Computed values

Formula	Space group	Case	Method	Remark	Highest phonon wavenumber at q = 0 (without LO–TO splitting) [cm-1]	lab value
SrReF6	R-3	-	SevenNet-0+D3(BJ) (machine-learned potential)	doubtful: it relaxed to a cell whose proportions differ from the given one's by over 8%; without LO-TO splitting	611	-
B19 MoRh	Pmma	+1.2% uniaxial strain along [010]	r²SCAN	without LO-TO splitting	217	-
L12 PtNi3	Pm-3m	+2% biaxial strain in the (110) plane	PET-OMat-S (machine-learned potential)	without LO-TO splitting	251	-
Hg6MgSe5Te2	R3m, rhombohedral	ε_biax = -1.6% in the (0001) plane	PET-OMAD-S+D3(BJ) (machine-learned potential)	without LO-TO splitting	319	-
BaC2N2Se2	C2/c	-	PET-OMat-S (machine-learned potential)	without LO-TO splitting	2070	-
GeSiO4	I4_1md, tetragonal	-	r²SCAN	without LO-TO splitting	914	-
GeSi5N8	F-43m	at 2 GPa	GGA-PBEsol	without LO-TO splitting	970	-
rhombohedral potassium niobate	-	+1.5% uniaxial deformation along [1-100]	r²SCAN	without LO-TO splitting	610	unstrained KNbO3 (R3m): highest zone-centre phonon = 600 cm⁻¹ (A1(TO) frequency)
YScN2	P4mm, tetragonal	-	PET-OMat-S (machine-learned potential)	without LO-TO splitting	632	-
ZnFr4Sb2	R-3m, rhombohedral	-	rVV10	without LO-TO splitting	259	-
hexagonal hafnium diboride	-	-3% uniaxial deformation along [11-20]	GGA-PBEsol	without LO-TO splitting	914	-
AlGaN2	P4/mmm, tetragonal	at 6 gigapascals	WC	without LO-TO splitting	681	-
YTeH	P6_3/mmc, hexagonal	-	PET-OMat-S (machine-learned potential)	without LO-TO splitting	898	-
GaIn3As3Sb	Pm, monoclinic	+1.5% uniaxial deformation along [001]	r²SCAN	without LO-TO splitting	223	-
Al4TiHf	F-43m, cubic	-	GGA-PBEsol	without LO-TO splitting	530	-
nickel stannate (NiSnO3)	R-3, rhombohedral	-2.25% uniaxial deformation along [11-20]	GGA-PBEsol	without LO-TO splitting	596	-
MoCs2OF5	I4mm, tetragonal	-	DFT-LDA	without LO-TO splitting	953	-
GaB2NAs2	P3m1, trigonal	-	GGA-PBEsol	without LO-TO splitting	911	-
Ba2IrO4	I4/mmm	-	optB88-vdW	without LO-TO splitting	548	-
Al4Ti2Ta	I4/mmm, tetragonal	-	HSE	without LO-TO splitting	461	-
HgPtF6	R-3, rhombohedral	-	GGA-PBEsol	without LO-TO splitting	579	-
AlSrO3	Pm-3m, cubic	[110], [001] shear strain component = +3%	WC	without LO-TO splitting	667	-
ZnAg2CdBa	F222, orthorhombic	-	r²SCAN	without LO-TO splitting	139	-
Li2Tl2STe3	C2	+1% biaxial strain in the (001) plane, other dimensions held	MACE-MPA-0 (machine-learned potential)	without LO-TO splitting	327	-